formula & space group & system & method & remark & result & expt. \\
\hline
In$_3$Sc$_2$YN$_6$ & #12 & (010)-plane biaxial strain: +1.5% & PET-MAD-S 1.6 (machine-learned potential) & - & atomic volume 13 Å^3/atom & - \\
ordered In$_{1.5}$Al$_{0.5}$O$_3$ & #8 & - & MACE-MPA-0+D3(BJ) (machine-learned potential) & - & formation energy from the elements -2.0 eV/atom & - \\
BiSbO$_4$ & #88 & P = 2.5 GPa & DFT (PBE) & - & atomic volume 14 Å^3/atom & BiSbO4 (C2/c) at ambient pressure: volume = 12.86 Å³/atom (293 K, diffraction) \\
PdBr$_2$ & #166 & - & DFT (r2SCAN) & - & DOS within ~0.2 eV of E$_F$ 1.660 states/eV per atom; Fermi-surface average of v$_F$ 2.299 10⁵ m/s & - \\
Pb$_2$OsLiO$_6$ & #225 & - & DFT (PBE) & - & lowest q = 0 optical phonon frequency ν$_{opt}$ (minus sign if imaginary) -143.6 cm^-1 & - \\
Hf2Te3Se & - & sheet & HSEsol & doubtful: the step to a band edge, which was taken from another method's bands, may not hold here & IP 5.0 eV & - \\
K$_2$SeBr$_6$ & #225 & uniaxial strain ε = +1% along [111] & GLLB-SC & doubtful & electron effective mass m* 0.41 m_0 & - \\
TiO2(B) & C2/m & - & DFT (PBE) & - & formation energy from the elements -3.1 eV/atom & TiO2 (phase not stated): formation enthalpy = -944.7 kJ/mol (298 K) \\